* Pt4Cu3 (R3): MEAM (force field) elastic constant C44 42.08 GPa, Poisson's ratio (Hill average) 0.392, longitudinal speed of sound in a polycrystal 4.007 km/s, transverse speed of sound in a polycrystal 1.691 km/s, elastic Debye temperature 236.9 K
* tetragonal AgMg2CaSi (I4mm): SevenNet-0 (machine-learned potential) formation energy -0.27 eV per atom
* orthorhombic GeH3BrClF (Pnma): rVV10 hole mass (harmonic mean over directions) 2.368 m_e
* monoclinic Bi2Sb2STe5 (P2/m), ε_biax = +0.5% in the (001) plane: HSE06+D3 volume 32.0 Å³ per atom
* YCdAsO (P4/nmm): HSE06 electron effective mass 0.18 electron masses
* FeSnAl (I4mm): r2SCAN elastic constant C12 91.26 GPa, elastic constant C13 105.9 GPa, elastic constant C33 166.1 GPa, elastic constant C44 93.98 GPa, largest spin moment on one atom 1.395 μB, Poisson's ratio (Hill average) 0.290
* VCo5Ga6 (Immm), +2% biaxial strain in the (010) plane: r2SCAN magnetic moment 0.38 μB per atom
* tetragonal In5PtHf (P4/mmm): r²SCAN+rVV10 density of states within about 0.2 eV of the Fermi level 0.388 states/eV per atom
* rocksalt gallium telluride (Fm-3m), at a pressure of 6 GPa: HISS volume 22.7 Å³ per atom; vs expt.: GaTe (C2/m) at ambient pressure: volume = 29.94 Å³/atom (diffraction)
* monoclinic C2H4N2O2 (P2_1/c): LDA hole mass (harmonic mean over directions) 2.594 m_e
* monoclinic AlRbS2 (C2/c): PBEsol Poisson's ratio (Hill average) 0.284, longitudinal speed of sound in a polycrystal 3.354 km/s, transverse speed of sound in a polycrystal 1.843 km/s, elastic Debye temperature 202.3 K
* triclinic PbSnCd2As2Sb2 (P1): AM05 density of states within about 0.2 eV of the Fermi level 0.063 states/eV per atom
* FeCo6Ge (P-6m2): PBEsol magnetic moment 1.28 μB per atom
* tetradymite (Bi2STe2) (R-3m): SCAN calculated band gap 0.39 eV; vs expt.: band gap = 0.22 eV (polycrystal, from the Seebeck coefficient against temperature)
* monoclinic C6Cl4S4 (P2_1/c): rVV10 lowest optical phonon at the zone centre (negative if imaginary) 27.85 cm⁻¹
* tetragonal GaCa2BaO4F (I4/mcm): LMBJ calculated smallest direct gap 6.291 eV
* tetragonal FeCo2Nb (P4/mmm): r2SCAN (remark: not the ground state; doubtful: it relaxed to a cell whose proportions differ from the given one's by over 8%) formation energy -0.14 eV per atom
* monoclinic AlB3N3As (Pm): HSE06 calculated band gap 0.00 eV
* trigonal Ga5B3N7As (P3m1): rVV10 formation energy -0.31 eV per atom
* SnGeSb4Se8, isolated sheet: LDA (remark: doubtful) work function 5.55 eV
* rhombohedral FeGaZn3O6 (R3m), keeping the Zn3InFeO6 lattice: EV93 density of states within about 0.4 eV of the Fermi level 0.291 states/eV per atom, spin polarisation near the Fermi level -49.47 %, largest spin moment on one atom 2.519 μB
* monoclinic CuPbAsS4 (C2): BEEF-vdW (remark: doubtful: it includes the strain energy of another functional's geometry) energy relative to the I-4 order with 100% unlike pairs 19.05 meV/atom
* hexagonal InAu5 (P-62m): OFR2 formation energy -0.10 eV per atom
* trigonal BiSnNi2 (P3m1): SevenNet-l3i5 (machine-learned potential) bulk modulus 100 GPa